## ZrNbC2 in R-3m, no. 166, manganese atom occupying a niobium lattice site, 1/7 substitution
LAK results
remark: doubtful: it includes the strain energy of another functional's geometry
substitutional energy: 3.84 eV

## CrB-type YGe in Cmcm, (010) surface, 16.1 Å film
PBE results
WF: 2.58 eV

## LuYB8 in Pmc21, no. 26
PBE results
remark: doubtful: it includes the strain energy of another functional's geometry
E_form: -0.59 eV/atom

## CuAu-ordered GaAlN2, neutral gallium on the aluminum site, 32-atom supercell
PBEsol results
average outward breathing displacement of the defect's nearest neighbours: 0.048 Å
largest displacement of a host atom: 0.048 Å

## KNaSbNbO6 in F-43m
r2SCAN results
remark: doubtful: it includes the strain energy of another functional's geometry
E_mix (ref. K2SbNbO6 and Na2SbNbO6, both Fm-3m): 2.801 meV/atom

## dititanium carbide (Ti2C) in R-3m, no. 166, (11-20) slab, 6.2 Å thin film
PBE results
near-Fermi-level density of states (DOS, window half-width ≈ 0.2 eV): 1.252 states/eV per atom

## B4N3P in Cm, no. 8, silicon atom occupying a nitrogen lattice site (site 2 of 3), 1/15 substitution
LAK results
remark: doubtful: it includes the strain energy of another functional's geometry
substitutional energy: 6.94 eV

## L10 PdNi, (110) slab, 7.5 Å thin film
RPBE results
theoretical band-gap energy: 0.00 eV

## alpha-tin monoxide
LDA results
average volume per atom: 16.9 Å3/atom
expt.: volume 17.48 Å³/atom (diffraction)

## vacancy-ordered double perovskite cesium tin(IV) chloride, (111) slab, 11.9 Å thin film
PBE+D3 results
EA: 4.19 eV

## zinc blende gallium antimonide in F-43m, no. 216, (110) slab, 13.2 Å thin film
LDA results
EA: 4.19 eV
expt.: electron affinity 4.06 eV (single crystal, (110) face, photoelectric threshold minus gap)

## TiSn3O8 in Immm, Al substituting for Sn (site 2 of 2), 11.1% Al
PBE results
theoretical largest eigenvalue gap in the neighborhood of the Fermi level: 1.881 eV
theoretical energy separation between the highest filled and lowest empty states: 0.000 eV

## Al6P5As in R3, no. 146
HSE06@PBE results
theoretical band-gap energy: 2.61 eV

## InBP2 in R3m, no. 160, (11-20) slab, 7.3 Å thin film
optB88-vdW results
EA: 4.53 eV

## orthorhombic palladium monogermanide, (010) slab, 7.2 Å thin film
revPBE results
remark: doubtful: it includes the strain energy of another functional's geometry
surface energy σ: 1.03 J/m2

## ZrRuP in Pnma
PBEsol results
average volume per atom: 15.0 Å3/atom